{"compound": "HgBi2TiO6", "space_group": "P4mm", "system": "at 6 GPa", "method": "PBE+D3(BJ)", "change in volume [%]": -7.138}
{"compound": "PbSnSeTe", "space_group": "R3m", "system": "at 3 GPa", "method": "DFT (PBEsol)", "remark": "without LO-TO splitting", "highest zone-center phonon [cm⁻¹]": 132}
{"compound": "LaPt2B", "space_group": "P6222", "system": "+1.5% biaxial strain in the (0001) plane", "method": "DFT (PBE)", "lattice constant a [Å]": 5.647, "lattice constant c [Å]": 7.846, "density [g/cm³]": 12.41, "mean distance to the nearest neighbour [Å]": 2.387, "shortest distance from La to its first shell of neighbours [Å]": 3.112, "longest distance from La to its first shell of neighbours [Å]": 3.392, "experiment": "unstrained LaPt2B (P6222): a = 5.522, c = 7.898 Å (diffraction)"}
{"compound": "NbV₃O₈", "space_group": "Cm", "method": "DFT (PBEsol)", "volume [Å³ per atom]": 11.7}
{"compound": "Au6SbAsO8", "space_group": "P23", "method": "MACE-MPA-0 (machine-learned potential)", "remark": "without LO-TO splitting", "highest zone-center phonon [cm⁻¹]": 668}
{"compound": "SiSn", "space_group": "P63mc", "system": "+0.5% biaxial strain in the (0001) plane", "method": "DFT (PBE)", "volume [Å³ per atom]": 28.1}
{"compound": "Co3As4O14", "space_group": "P-1", "method": "PBE+U", "volume [Å³ per atom]": 12.7}
{"compound": "NbP", "space_group": "I41md", "system": "-4.5% biaxial strain in the (100) plane, other dimensions held", "method": "PET-MAD-S 1.6+D3(BJ) (machine-learned potential)", "remark": "without LO-TO splitting", "highest zone-center phonon [cm⁻¹]": 448, "experiment": "unstrained NbP (I41md): highest zone-centre phonon 391 cm⁻¹ (single crystal, Raman at room temperature)"}